WC gives Ti₄TaCu₃ in P4/mmm, No. 123 an average DOS within approximately ±0.2 eV of the Fermi level of 1.377 states/eV per atom.
r2SCAN+rVV10 predicts that Ca₂O₂Br₂Cl in Cm, No. 8 has a mean atomic volume of 22.2 Å^3/atom.
PBEsol gives Au3TaSe4 in P-43m (remark: doubtful: two programs disagree under PBEsol) a mean atomic volume of 27.1 Å^3/atom.
r2SCAN gives Ba₂CdO₃ in C2/c, No. 15 a static relative permittivity of 21.5.
PET-MAD-S 1.6 (machine-learned potential) gives TaNbN in P3̄m1, No. 164 an E_form of -0.93 eV atom⁻¹.
r2SCAN+D3(BJ) gives HfSnSe₂Te₂ in P3̄m1, No. 164 ([0001] axis strained uniaxially by -1.2%) (remark: without LO-TO splitting) a top zone-centre optical mode of 245 cm-1.
mBEEF gives Hg₄SSeTe₂ in Amm2, No. 38 an E_form of -0.20 eV atom⁻¹.
HISS gives ZrTiSi₄ in C2/m, No. 12 an average DOS within approximately ±0.2 eV of the Fermi level of 0.343 states/eV per atom.
PBEsol predicts that BaAgInSn₂ in Imm2, No. 44 has an average DOS within approximately ±0.2 eV of the Fermi level of 0.328 states/eV per atom, a Voigt–Reuss–Hill shear modulus of 18.62 GPa, a VRH-averaged elastic modulus E of 49.81 GPa, a free-carrier plasma energy averaged over all directions of 4.045 eV, a ρ × λ (directional average) of 23.02 10⁻¹⁶ Ω m² and a Poisson's ratio (Voigt–Reuss–Hill average) of 0.337.
PET-OMat-S (machine-learned potential) gives ZrV₄Mo₃ in P4/mmm, No. 123 an elastic stiffness coefficient c44 of 14.86 GPa, a Poisson's ratio (Voigt–Reuss–Hill average) of 0.426, a polycrystalline longitudinal sound velocity of 5.147 km s⁻¹, a vt (polycrystal) of 1.842 km s⁻¹ and a Debye temperature (elastic) of 251.2 K.
Experiment gives Mn2CoAl (F-43m) a saturation moment per atom of 0.4875 μB (polycrystal, 5 K, SQUID). HSE06 gives Mn₂CoAl in F4̄3m, No. 216 (remark: doubtful: the run may have ended in a false, metastable or unconverged electronic or spin state) a magnetization M of 2.02 μ_B/atom.
HSE06 predicts that MnSbO₂I in P2₁/m, No. 11 (remark: not the ground state) has an E_form of -1.33 eV atom⁻¹.
r2SCAN predicts that YZnPO in R3̄m, No. 166 has a mean atomic volume of 16.4 Å^3/atom.
CHGNet 0.3.0 (machine-learned potential) predicts that SrCa2LaNi in P4/mmm has a mean atomic volume of 36.8 Å^3/atom.
HSE06 predicts that Pb3Ta2O8 in R-3m has a crystal density of 8.663 g cm⁻³, a mean nearest-neighbor separation of 1.993 Å, a length of lattice vector a of 6.070 Å, a length of lattice vector c of 20.03 Å and an average first-shell bond length around the Pb site of 2.541 Å.
EAM (force field) predicts that D019 WCo3 in P63/mmc (-3% biaxial strain in the (10-10) plane) (remark: without LO-TO splitting) has a top zone-centre optical mode of 318 cm-1.
HSE06 predicts that TaB (tantalum monoboride) in Cmcm, No. 63 ([001] axis strained uniaxially by -0.75%) (remark: without LO-TO splitting) has a top zone-centre optical mode of 630 cm-1.
HSE06 gives Cs₂KMoBrF₅ in I4mm, No. 107 (under biaxial strain of +3% in the (001) plane) a length of lattice vector a of 6.905 Å, a length of lattice vector c of 10.58 Å, a crystal density of 3.789 g cm⁻³, a mean nearest-neighbor separation of 2.371 Å, a minimum first-shell distance around Cs of 3.046 Å and a distance from Cs to its farthest first-shell neighbor of 3.046 Å.
rSCAN gives PbHg₄SeTe₄ in R3m, No. 160 (remark: doubtful: the gap is so narrow that the bands may be crossed or inverted) a theoretical band gap of 0.06 eV.
PET-OMat-S (machine-learned potential) gives Ta2VRh in P4/mmm a lowest zone-centre optic mode frequency (negative when imaginary) of 101.6 cm-1.
MACE-MPA-0 (machine-learned potential) predicts that TiFe₂Cr in P4/mmm, No. 123 has a lowest zone-centre optic mode frequency (negative when imaginary) of 147.5 cm-1.
PBEsol gives KSrMg₄ in F4̄3m, No. 216 (remark: without LO-TO splitting) a top zone-centre optical mode of 230 cm-1.
PBEsol gives AgCuBr6 in R-3 a lowest zone-centre optic mode frequency (negative when imaginary) of 33.82 cm-1.
mBEEF gives CdPbGeO₄ in Pmc2₁, No. 26 (remark: doubtful: the cell isn't fully relaxed) an E_form of -1.04 eV atom⁻¹.